First-principles data

According to LDA, L12 TiPt3 (Pm-3m) has a density of states within about 0.4 eV of the Fermi level of 0.723 states/eV per atom. At the PET-OMAD-S (machine-learned potential) level, a BaZn2Sb2(10-11) slab (P-3m1, #164) (t_film = 10.5 Å) shows a surface energy of 0.27 J/m2. At the rVV10 level, a 2D sheet of RhPoAt (C2/m, #12) (3-layer) (remark: doubtful: the gap is so narrow that the bands may be crossed or inverted) shows a computed smallest direct gap of 0.387 eV. According to optB88-vdW, P substituting for O (site 2 of 2) in SrZrO3 (Pnma) (4.17% P) has a net spin moment of the cell of 1 μB and a largest spin moment on one atom of 0.663 μB. According to GAM, Ba4SiGeTe8 (Pm, #6) (remark: doubtful) has a mean electron mass of 0.43 m_e. At the r²SCAN+rVV10 level, a neutral Al-on-Pt antisite in Co2PtNiAl4 (R-3m) (32-atom cell) (remark: doubtful) shows a net spin moment of the cell of 9.414 μB. According to LDA, substitutional Se on the Sb site in BaMg2Sb2 (C2/c, #15) (substitution level 1/16) (remark: doubtful) has a net spin moment of the cell of 0.096 μB and a largest spin moment on one atom of 0.012 μB. According to GW (G0W0 from PBE), beta-NaGaO2 has a computed band gap of 4.95 eV. According to HSE06, Y5Sc3As8 (R-3m, #166) has a computed gap between filled and empty levels of 0.055 eV. At the PET-OMat-S (machine-learned potential) level, SrS3 (Aea2) shows an energy of formation of -1.03 eV/atom. According to ωB97X, substitutional Ge on the Hg site in HgTe (F-43m, #216) (substitution level 1/16) has a computed widest gap near the Fermi level of 4.245 eV and a computed gap between filled and empty levels of 4.245 eV. In experiments on undoped HgTe (F-43m), the band gap is 0.0 eV (300 K). According to LDA (VWN), TaCo2Al (Fm-3m, #225) has a density of states within about 0.4 eV of the Fermi level of 0.721 states/eV per atom, a spin polarisation near the Fermi level of -5.70 % and a largest spin moment on one atom of 0.820 μB. Experiment gives TaCo2Al (Fm-3m) an ordered moment of 0.75 μB (for Co). At the BEEF-vdW level, a HfFeGe(001) slab (I4/mmm, #139) (t_film = 13.1 Å) shows a work function of 3.64 eV. At the HSE06 level, a Pd2NiSb6(10-10) slab (P-31m, #162) (t_film = 5.7 Å) shows a work function of 4.47 eV. At the PBEsol+DMFT level, TaV3Cr2Co2 (I4mm, #107) shows a largest lasting moment of a d shell in the paramagnet of 0.462 μB, a largest instantaneous moment of a d shell of 1.895 μB and a mass enhancement of the quasiparticles of 1.510. At the HISS level, a 2D sheet of CuAsO2 shows a computed widest gap near the Fermi level of 3.890 eV and a computed gap between filled and empty levels of 3.890 eV. At the rVV10 level, Hf3Ti2S5Se5 (Cm, #8) shows a volume of 23.2 Å³/atom. According to vdW-DF-cx, NbMoN2 (P-31m, #162) (remark: doubtful: it includes the strain energy of another functional's geometry) has an energy of mixing from MoN and NbN in the P63/mmc structure of -16.23 meV/atom. At the r2SCAN level, a film with its surfaces parallel to the (110) planes of BaSrIn (approximately 14 Å thick) shows a density of states within about 0.2 eV of the Fermi level of 1.454 states/eV per atom. At the HSE03 level, TaWSe3Te (P3m1, #156) shows a density of states within about 0.4 eV of the Fermi level of 0.353 states/eV per atom. At the r2SCAN level, a Sc6Ir5Pt(010) slab (Cmmm, #65) (t_film = 6.6 Å) shows a density of states within about 0.2 eV of the Fermi level of 0.467 states/eV per atom. According to PBEsol, the (100) surface of Ba3SiCl2 (Immm) (4.7 Å film) has an electron affinity of 1.86 eV. At the TASK level, substitutional Ge on the P site (next to 4 Ga) in InGa7P8 (I-4m2, #119) (substitution level 1/16) (remark: doubtful) shows a net spin moment of the cell of 0.223 μB and a largest spin moment on one atom of 0.066 μB. According to r2SCAN, La4PtCu3 (Pmm2, #25) has an elastic Debye temperature of 135.7 K.